First-principles data

Q: What does DFT-r2SCAN give for Ta3Au5 intermetallic [P4/mmm]?
A: The volume is 18 Å³ per atom.

Task: estimate the PET-OMat-S (machine-learned potential) result for manganese aluminum silicide (Mn3Al2Si) [Cmmm].
Answer: volume 13 Å³ per atom

Task: estimate the PET-MAD-S 1.6 (machine-learned potential) result for Fr3CuAg2Bi2 [C2/m] (C2/m order with 33% unlike pairs).
Answer: volume 39 Å³ per atom

Q: What does DFT-HSE06 give for titanium indium chloride (TiInCl6) [R-3]?
A: The volume is 25 Å³ per atom.

Task: estimate the rVV10 result for C24H15NF6O8S8 [P-1].
Answer: volume 11 Å³ per atom

Task: estimate the PET-MAD-S 1.6+D3(BJ) (machine-learned potential) result for C30H12O4 [P-1] (at 2 GPa).
Answer: volume 9 Å³ per atom
In experiments on C30H12O4 (P-1) at ambient pressure, the volume is 9.88 Å³/atom (298 K, diffraction).

Q: What does OFR2 give for Au3PSe4 [Pmn21]?
A: The volume is 24 Å³ per atom.

Task: estimate the DFT-PBEsol result for copper iron aluminum oxide (Cu2FeAlO4) [P-3m1].
Answer: volume 10 Å³ per atom

Q: What does DFT-PBEsol give for NbV3Mo2Si2 [Pmm2]?
A: The volume is 14 Å³ per atom.

Q: What does EAM (force field) give for PdAg5 intermetallic [Cmmm]?
A: The volume is 17 Å³ per atom.

Q: What does DFT-HSE06 give for PuIn2 [Fd-3m]?
A: The volume is 26 Å³ per atom.

Task: estimate the SevenNet-0+D3(BJ) (machine-learned potential) result for TeI4 [I41/amd] (biaxially strained by +2.4% in the (001) plane).
Answer: volume 42 Å³ per atom